Simulation summary

HSE run on Cs4Na4PoTe3 (space group I4mm) finished: calculated bandgap energy = 2.6 eV
MACE-MPA-0 (machine-learned potential) run on La2PdCuGe2 (space group P-6m2), at p = 3 GPa finished: cell volume per atom = 22 Å³ per atom
BLYP run on ScAlO3 (space group Pmn21) finished: formation enthalpy = -3.3 eV atom⁻¹
vdW-DF3-opt2 run on PdGe (space group P213), at p = 5 GPa finished: cell volume per atom = 15 Å³ per atom [observed: PdGe (Pnma) at ambient pressure: volume = 15.75 Å³/atom (diffraction)]
rSCAN run on vacancy-ordered double perovskite Cs2TeBr6 finished: orientationally averaged effective hole mass (harmonic average) = 1.694 mₑ
DFT-LDA run on K3BrCl2F6 (space group C2/m) (remark: doubtful: it includes the strain energy of another functional's geometry) finished: formation enthalpy = -1.9 eV atom⁻¹
PET-MAD-S 1.6 (machine-learned potential) run on La5ScO9 (space group Cm) (remark: doubtful: the cell and its end members may not have kept one structure) finished: ΔE_mix vs. C2/m Sc2O3 and C2/m La2O3 = 34.74 meV/atom
SG4 run on CrPt2 (space group Immm) (remark: not the ground state; doubtful; without LO-TO splitting) finished: highest-frequency Γ mode without LO–TO splitting = 212 cm-1